DFT results

compound	symmetry	method	result	observed
Ba2Cu3O4Cl2	I4/mmm	PBE0	spin moment of Cu 0.72 μB	ordered moment 0.61 μB (for Cu, 5 K, neutron powder diffraction)
orthorhombic ZnGeN₂	Pna2₁, orthorhombic	DFT (PBE)	lattice constant a 5.510 Å; lattice constant b 6.494 Å; lattice constant c 5.249 Å	a = 6.45, b = 5.462, c = 5.193 Å (ordered orthorhombic, wurtzite-derived, powder X-ray diffraction, on the paper's own axes)